Calculated properties

When FrRbCu2Te2 (C2/m, No. 12) is calculated with r2SCAN meta-GGA, the computed band gap Eg is 0.72 eV. When LaNi2P2 (I4/mmm) (-1% biaxial strain in the (001) plane) is calculated with HSEsol+SOC, the computed band gap Eg is 0.00 eV. As measured, unstrained LaNi2P2 (I4/mmm) has a band gap of 0 eV (a metal, no gap). We ran DFT (PBEsol) on C11b Cr2Al (I4/mmm, No. 139) and found that its computed band gap Eg is 0.00 eV. When Ba3ZnO (Pm-3m, No. 221) is calculated with rMS-RPBEl, the computed band gap Eg is 0.00 eV. We ran DFT (PBEsol) on ordered Si0.5Sn0.5 (P-6m2, No. 187) (2 GPa) (remark: doubtful: the gap is so narrow that the bands may be crossed or inverted) and found that its computed band gap Eg is 0.13 eV. We ran SCAN+rVV10 on BeAg2TiSe4 (I-4) and found that its computed band gap Eg is 1.22 eV. When CuC2N2S2 (P-1, No. 2) is calculated with HSE06 hybrid DFT, the computed band gap Eg is 2.15 eV. In the lab, CuC2N2S2 (P-1) shows a band gap of 1.3 eV (triclinic chain structure, powder, diffuse reflectance). We ran AM05+SOC on ZrAuCu (P-6m2, No. 187) and found that its computed band gap Eg is 0.00 eV. We ran optB88-vdW on ordered Ge0.5Si0.5NbSb (P-4m2, No. 115) and found that its computed band gap Eg is 0.00 eV. We ran HSE06 hybrid DFT on InGa2PSb2 (Cm, No. 8) and found that its computed band gap Eg is 0.00 eV. We ran DFT-LDA on CuAu-type CuInS2 and found that its computed band gap Eg is 0.00 eV. In the lab, CuInS2 (chalcopyrite, I-42d) shows a band gap of 1.54 eV. We ran SG4 on MgAg2GeS4 (I-4, No. 82) and found that its computed band gap Eg is 1.24 eV. When Ca4BiS2I (I4/mmm, No. 139) is calculated with HSE06 hybrid DFT, the computed band gap Eg is 1.80 eV. We ran PBEsol+D3(BJ)+SOC on ordered Al0.5Ga0.5 (P-6m2, No. 187) and found that its computed band gap Eg is 0.00 eV. We ran DD-RSH-CAM on BTaO4 (I41/amd) and found that its computed band gap Eg is 6.31 eV. When Zn2ZrO4 (Fd-3m, No. 227) is calculated with r2SCAN meta-GGA, the computed band gap Eg is 3.52 eV.